Task: estimate the rVV10 result for SnPBr (P3m1).
Answer: computed direct band gap 0.957 eV

Q: What does DFT (PBE) give for HfSi2C3 (Imm2)?
A: The electronic density of states near the Fermi level (within about 0.2 eV) is 0.347 states/eV per atom.

Task: estimate the DFT (PBEsol) result for Ruddlesden-Popper Sr2SnO4 (I4/mmm).
Answer: lattice constant a 4.063 angstrom, c-axis lattice parameter 12.56 angstrom, ρ 5.734 g/cc, mean nearest-neighbour (NN) spacing 2.141 angstrom, minimum first-shell distance around Sr 2.381 angstrom and longest Sr bond length in the first coordination shell 2.381 angstrom
As measured, Sr2SnO4 (I4/mmm) has a = 4.037, c = 12.53 Å (K2MgF4 type).

Task: estimate the DFT (PBE) result for B2 ScRu.
Answer: Θ_D (elastic) 358.1 K

Task: estimate the HSE06 hybrid DFT result for Rb2Ni3S4 (Fmmm) (-2.25% uniaxial deformation along [010], cell otherwise fixed).
Answer: computed direct band gap 2.592 eV

Task: estimate the CHGNet 0.3.0 (machine-learned potential) result for SiGe5N8 (Pm).
Answer: V/N 12.4 Å³ per atom

Task: estimate the DFT (PBE) result for Ti2HfMoSi4 (Pmm2).
Answer: longest Si bond length in the first coordination shell 3.230 angstrom

Q: What does DFT (PBE) give for TlO4Cl (F-43m) (+2.25% biaxial strain parallel to (110), zero out-of-plane strain)?
A: The computed band gap is 4.46 eV.

Q: What does r2SCAN meta-GGA give for WMoO6 (P4cc)?
A: The lattice constant a is 5.197 angstrom, the c-axis lattice parameter is 8.036 angstrom, the ρ is 5.750 g/cc, the mean nearest-neighbour (NN) spacing is 1.812 angstrom, the minimum first-shell distance around Mo is 1.707 angstrom and the longest Mo bond length in the first coordination shell is 1.895 angstrom.

Q: What does DFT (PBEsol) give for PtNiSi (P63/mmc) (under an applied pressure of 10 GPa)?
A: The lattice constant a is 3.936 angstrom, the c-axis lattice parameter is 5.337 angstrom, the ρ is 13.07 g/cc, the mean nearest-neighbour (NN) spacing is 2.393 angstrom, the minimum first-shell distance around Ni is 2.273 angstrom and the longest Ni bond length in the first coordination shell is 2.273 angstrom.

Task: estimate the DFT (PBE) result for NbSiC2 (P63mc) (under an applied pressure of 6 GPa).
Answer: V/N 12.0 Å³ per atom

Q: What does MACE-MPA-0 (machine-learned potential) give for Cd7Si (P4/mmm)?
A: The V/N is 21.9 Å³ per atom.

Task: estimate the PET-MAD-S 1.6+D3(BJ) (machine-learned potential) result for WMoSe3Te (P3m1) (+2% biaxial strain parallel to (0001)).
Answer: V/N 22.5 Å³ per atom

Q: What does DFT-LDA give for antiperovskite Li3OF?
A: The formation energy is -2.33 eV per atom.

Q: What does r2SCAN meta-GGA give for CdZrO3 (Pm-3m)?
A: The formation energy is -2.42 eV per atom.

Task: estimate the r2SCAN meta-GGA result for Ta3Nb3C4 (P3m1).
Answer: ρ 10.82 g/cc, mean nearest-neighbour (NN) spacing 2.178 angstrom, lattice constant a 3.162 angstrom, c-axis lattice parameter 15.40 angstrom and average distance from the Ta site to its first coordination shell 2.233 angstrom

Q: What does SCAN give for Cd2STe (P3m1)?
A: The V/N is 29.8 Å³ per atom.

Q: What does rev-vdW-DF2 give for PbSiPSb (R3m)?
A: The hole eff. mass (directional harmonic avg.) is 0.324 m_0.

Q: What does Stillinger-Weber (force field) give for Cd2Hg2SeSTe2 (Pmm2) (-2.25% biaxial strain parallel to (010))?
A: The V/N is 29.2 Å³ per atom.

Q: What does DFT (PBE) give for Sn6As3I2Cl (C2/m) (under an applied pressure of 0.5 GPa)?
A: The V/N is 30.1 Å³ per atom.

Q: What does PBE+D3(BJ) give for ScVAs2Cl2 (Pm)?
A: The average distance from the Sc site to its 6 nearest neighbors is 2.603 angstrom.

Q: What does DFT (PBE) give for B20 PtAl (P213)?
A: The formation energy is -1.07 eV per atom.
In the lab, it shows a formation enthalpy of -199.9 kJ/mol (quoted from the de Boer and Pretorius compilations).

Task: estimate the PW91 result for a freestanding sheet of ZrVSe2Te2 (biaxial strain ε_∥ = +0.8%) (remark: doubtful).
Answer: work function 4.85 eV

Task: estimate the DFT-LDA result for NiHf2 (Fm-3m) (remark: without LO-TO splitting).
Answer: top zone-centre optical mode 192 cm-1